[r2SCAN shifted to the HSE06 gap] GdFeON (Pca21): photon energy at which the direct absorption coefficient reaches 1 μm⁻¹ = 2.78 eV, calculated optical absorption onset relative to Eg = 0.04 eV, photon energy at which the direct absorption coefficient reaches 10 μm⁻¹ = 2.93 eV, optical absorption coefficient for vertical transitions at a wavelength of 589 nm = 0.00 per μm, ideal PCE at 0.5 μm absorber thickness (direct transitions only) = 7.4 %
[r²SCAN] orthorhombic Ta13Nb3 (Amm2): g(EF) = 1.28 per eV per atom
[r²SCAN] tetragonal NbV2Pt (P4_2/mmc): plasma frequency = 2.55 eV, √⟨v_F²⟩ = 2.12 ×10⁵ m/s, ρλ = 17.5 ×10⁻¹⁶ Ω m², ħω_p,min = 2.41 eV, maximum plasma frequency = 2.80 eV, best-axis ρλ = 15.5 ×10⁻¹⁶ Ω m²
[r2SCAN+U] monoclinic magnesium manganite (Cm): formation energy per atom = -2.32 eV per atom
[r²SCAN] EuRhIn (Pnma): μ0M = 1.20 T, spin polarization of the density of states at the Fermi level = 43 % [measured: saturation moment per atom = 2.233 μB (4 K, magnetisation at 5.5 T)]
[r2SCAN+rVV10] trigonal Cu3P2S8 (P-3m1): formation energy per atom = -0.23 eV per atom
[r²SCAN] CaPd2In7 (I4/mmm): Ca 3d contribution to N(EF) in states per eV per Ca atom = 0.34, Pd 4d contribution to N(EF) in states per eV per Pd atom = 0.13, In 5s contribution to N(EF) in states per eV per In atom = 0.058, In 5p contribution to N(EF) in states per eV per In atom = 0.28
[r²SCAN] tetragonal Ba5CaMg4 (P4/mmm): calcium electric field gradient (Vzz) = 0.39 ×10²¹ V/m², η of the EFG at Ca = 0.00, Ca NQCC (absolute value) = 0.388 MHz, highest-frequency Ca NQR line = 0.083 MHz